C15 yttrium dialuminide, neutral Y vacancy, 24-atom supercell, Al-rich conditions | DFT (PBEsol) | E_form: 0.64 eV
Mo4Ta(010) surface (space group Fmmm), 4.5 Å thick | DFT-LDA | WF: 4.77 eV
MgO2Sn (space group Pm), neutral antisite Mg on the Sn sublattice (site 1 of 3), 24-atom supercell | HSE06@PBE | calculated largest spacing between adjacent energy levels near the Fermi level: 2.244 eV | calculated electronic gap between occupied and empty levels: 2.244 eV
ilmenite-type LiNbO3 (space group R-3), neutral Nb interstitial, 40-atom cell, from the pure elements | DFT-LDA (remark: doubtful: it includes the strain energy of another functional's geometry) | E_form: 0.96 eV
mercuric telluride (space group F-43m) | PBE+D3(BJ) | mean atomic volume: 34.0 Å^3/atom; vs lab value: volume 34.01 Å³/atom (diffraction)
WMoGe2Si2 (space group Amm2), (010) surface, 4.6 Å film | PET-OMat-S (machine-learned potential) | surface energy γ: 1.66 J m-2
KH (space group Fm-3m), (001) surface, 11.2 Å film | HSE06 hybrid DFT (remark: doubtful: the cell, or its vacuum, may be too small for this result) | EA: 0.78 eV
PdPtSTe (space group R3m) | rev-vdW-DF2 | density of electronic states g(E) within roughly 0.4 eV on either side of the Fermi level: 0.555 states/eV per atom
CsSn2Cl5 (space group I4/mcm) | HSE06 hybrid DFT | calculated E_gap: 3.88 eV
manganese monosulfide (space group R-3m), Se replacing S, site fraction 1/14 | PBEsol+U | total magnetic moment per cell: 0.000 Bohr magnetons | highest spin moment of any atom: 4.431 Bohr magnetons
YSbI6 (space group R3), sheet, 1 layer | PET-OMat-S+D3(BJ) (machine-learned potential) | cleavage energy E_cl: 0.20 J m-2
wurtzite magnesium telluride (space group P6_3mc), Sb replacing Te, site fraction 1/18 | DFT (PBE) (remark: doubtful: it includes the strain energy of another functional's geometry) | substitution energy: 2.42 eV
PtSiZr(001) surface (space group Pnma), 7.5 Å thick | DFT (PBEsol) | nearest-neighbor distance averaged over all atoms: 2.549 Å | separation of the film's two opposite outermost atomic planes: 6.171 Å | closest atom–atom distance: 2.423 Å
Zn2Cd2SSeTe2 (space group Pmm2) | DFT (PBE) (remark: doubtful) | orientationally averaged effective hole mass (harmonic average): 0.153 m_e
A-type Y2O3 (space group P-3m1), (11-20) surface, 3.6 Å film | MACE-MPA-0 (machine-learned potential) | surface energy γ: 1.14 J m-2; vs lab value: Y2O3 (cubic, Ia-3): mean surface energy 1.66 J/m² (surface enthalpy)
montroydite (mercury oxide), F replacing O, site fraction 1/16 | r2SCAN+D4 (remark: doubtful: it includes the strain energy of another functional's geometry) | substitution energy: -0.78 eV